With HSE, we obtain for TiO2(H) a theoretical minimum direct band gap of 4.27 eV, a calculated density of 3.48 g/cm³ and an energy above the convex hull of competing phases of 64 meV/atom. Measurements on it find a density of 3.46 g/cm³ (hollandite TiO2(H)). Measurements on TiO2 (anatase, I41/amd) find a smallest direct gap of 3.5 eV.
Calculations on scheelite-type CaZnF4 with G0W0@r²SCAN, before the exciton yield a theoretical QP gap E_g (G₀W₀, no e–h interaction) of 9.81 eV.
Calculations on ordered AgTa0.5Nb0.5S2 (R3m, rhombohedral) with r²SCAN yield a formation energy of -0.90 eV atom⁻¹.
With r²SCAN, we obtain for NaCaFeN2 (P212121, orthorhombic) a calculated density of 3.57 g/cm³, an energy above the convex hull of competing phases of 119 meV/atom and an E_coh per atom of 3.90 eV atom⁻¹.
Calculations on MgRh2Be4 (I4/mmm) with GGA-PBE yield a magnetization M of 0.00 μ_B/atom.
With GGA-PBE, we obtain for CaBeF4 (I-42m, tetragonal) a volume per atom of 12.2 A^3/atom.
Calculations on SrNb2V2O11 (R-3m) with HSE yield a theoretical minimum direct band gap of 3.58 eV. In experiments on SrNb2V2O11 (Cm), the band gap is 2.01 eV (powder, UV-vis diffuse reflectance).
Calculations on LaMoO3 (Pnma, orthorhombic) with r²SCAN+U yield a calculated density of 6.98 g/cm³ and an energy above the convex hull of competing phases of -73 meV/atom.
With r²SCAN, we obtain for K6Cu2Sn5Sb7 (P3m1, trigonal) (nonmagnetic calculation) a calculated density of 4.39 g/cm³, an E_coh per atom of 2.69 eV atom⁻¹ and a DOS(E_F) of 0.184 per eV per atom.
Calculations on FePd3 (P63/mmc, hexagonal) (transition: Curie) with PBE linear response, Monte Carlo yield a Curie temperature from linear response of 534 K. In the lab, FePd3 (Pm-3m) shows a Curie temperature of 540 K (polycrystal, atomically ordered).
Calculations on RbLiBeF4 (Pna21) with a fit to the RPA's screening (on r²SCAN's bands) yield a screening wavenumber of 1.41 Å⁻¹.
With r²SCAN, we obtain for Lu3SnB (Pm-3m, cubic) an incompressibility of 77 GPa.
With r²SCAN+rVV10, we obtain for NaSrAs (F-43m, cubic) a volume per atom of 30.7 A^3/atom. When NaSrAs (P-62m) is measured, the volume is 27.04 Å³/atom (diffraction).
Calculations on LiTa2MoH6 (C2/m, monoclinic) with r²SCAN yield a shear modulus of 44 GPa and an elastic modulus (E) of 121 GPa.
With GGA-PBE, we obtain for Sr2Cu6P5 (I4/mmm, tetragonal) a calculated density of 5.64 g/cm³, an energy above the convex hull of competing phases of 2 meV/atom, an E_coh per atom of 3.68 eV atom⁻¹ and a DOS(E_F) of 0.21 per eV per atom.
With r²SCAN, we obtain for CaMgZnN2 (P2/m) a calculated density of 4.14 g/cm³, an energy above the convex hull of competing phases of -3 meV/atom and an E_coh per atom of 3.75 eV atom⁻¹.
Calculations on Cs3MoO3 (R-3) with r²SCAN yield a calculated density of 4.97 g/cm³, an energy above the convex hull of competing phases of 36 meV/atom and an E_coh per atom of 4.00 eV atom⁻¹.
With r²SCAN, we obtain for Ba7O2(O2)5 (I4mm, tetragonal) an energy above the convex hull of competing phases of 19 meV/atom.
With r²SCAN+rVV10, we obtain for BaP2 (C2221, orthorhombic) a calculated density of 3.73 g/cm³, an energy above the convex hull of competing phases of 59 meV/atom and an E_coh per atom of 4.06 eV atom⁻¹.
With r²SCAN, we obtain for Ca2VReO6 (P21/c) a formation energy of -2.68 eV atom⁻¹.
Calculations on LiNi2Sn (Pm-3m, cubic) with r²SCAN yield a magnetization M of 0.00 μ_B/atom.
With GGA-PBE, we obtain for TlCr5Te6Se2 (C2/m) a magnetization M of 1.07 μ_B/atom.
Calculations on LiSr2AlGe2 (Imm2) with r²SCAN yield a magnetization M of 0.00 μ_B/atom.
With HSE, we obtain for RbBi2F7 (P-3m1, trigonal) a volume per atom of 15.7 A^3/atom.
Calculations on cubic perovskite BaZrO3 with GGA-PBE yield a calculated density of 6.08 g/cm³, an energy above the convex hull of competing phases of -61 meV/atom and an E_coh per atom of 6.77 eV atom⁻¹. Experiment gives it a density of 6.232 g/cm³ (perovskite type, X-ray cell volume).
Calculations on LiSrScF6 (C2, monoclinic) with r²SCAN yield a calculated density of 3.45 g/cm³, an energy above the convex hull of competing phases of 25 meV/atom and an E_coh per atom of 5.41 eV atom⁻¹.
With r²SCAN+rVV10, we obtain for KV3Sb5 (P6/mmm) a largest local moment of 1.18 Bohr magnetons and an absolute value of the spin polarization at E_F of 32 %.
Calculations on Li2FeF4 (C2, monoclinic) with r²SCAN+U yield a formation energy of -2.84 eV atom⁻¹.
Calculations on Hg7O6Cl2 (C2) with r²SCAN+D4 yield a formation energy of -0.49 eV atom⁻¹.
With GGA-PBE, we obtain for Sr2As2Te (I4/mmm, tetragonal) a magnetization M of 0.00 μ_B/atom.
Calculations on VMn (Cmmm) with r²SCAN yield a formation energy of -0.12 eV atom⁻¹.
Calculations on Al2SiO2N2 (Pm, monoclinic) with r²SCAN yield a formation energy of -2.23 eV atom⁻¹.